compound & space group & experiment & theory & remark & result \\
\hline
FeB-type LaSi & Pnma & a = 8.38, b = 3.99, c = 6.02 Å (diffraction, on the paper's own axes) & B3LYP & - & unit-cell parameter a 8.596 Å; b-axis lattice constant 4.056 Å; unit cell dimension c 6.131 Å \\
mercury dichloride & #62 & formation enthalpy -55 kcal/mol (HgCl2 type, 298 K) & r²SCAN+D3 & - & E_form -0.84 eV per atom \\
Fe2Ca3Si3O12 & #230 & - & PBE0 & - & site-resolved spin magnetic moment of Fe 4.10 μ_B \\
PbVO3Cl & Pnma & - & BEEF-vdW & - & E_form -1.94 eV per atom \\
lutetium nickel borocarbide & #139 & - & PBE0 & - & E_form -0.46 eV per atom \\
Bi6Cu3S10I & Pnma & - & r²SCAN, corrected for spin-orbit coupling & - & calculated band gap 0.51 eV \\
alpha-lithium iridate & #12 & bulk modulus 106 GPa (single crystal, synchrotron single-crystal XRD to 3.8 GPa) & BLYP & - & K0 107 GPa \\
3R-ZrCl2 & R3m & - & revPBE+D3 & - & calculated Eg (direct) 1.50 eV \\
thulium nickel borocarbide & #139 & a = 3.487, c = 10.586 Å (295 K, neutron diffraction) & LAK & - & unit-cell parameter a 3.496 Å; unit cell dimension c 10.614 Å \\
matlockite-type lead bromide fluoride & - & a = 4.18, c = 7.59 Å & revTPSS & - & unit-cell parameter a 4.192 Å; unit cell dimension c 7.577 Å \\
Fe2BaSe3 & #62 & - & HSE & in its own antiferromagnetic order & magnetic moment per atom 0.00 μB per atom \\
Ba2B6O9(OH)4 & P21 & - & SCAN & - & unit-cell parameter a 6.823 Å; b-axis lattice constant 8.700 Å; unit cell dimension c 8.454 Å; β 100.62 ° \\
α-alane (aluminium hydride) & - & formation enthalpy -11.4 kJ/mol, or -0.0295 eV/atom & revPBE & - & E_form 0.06 eV per atom \\
Sc2CdS4 thiospinel & - & - & SCAN & - & E_form -1.82 eV per atom \\
niobium iron antimonide half-Heusler & - & - & GGA-PBE & - & K0 167 GPa \\
molybdenum(II) iodide & #64 & formation enthalpy -105 kJ/mol & revPBE & it relaxed far from the starting structure & E_form -0.39 eV per atom \\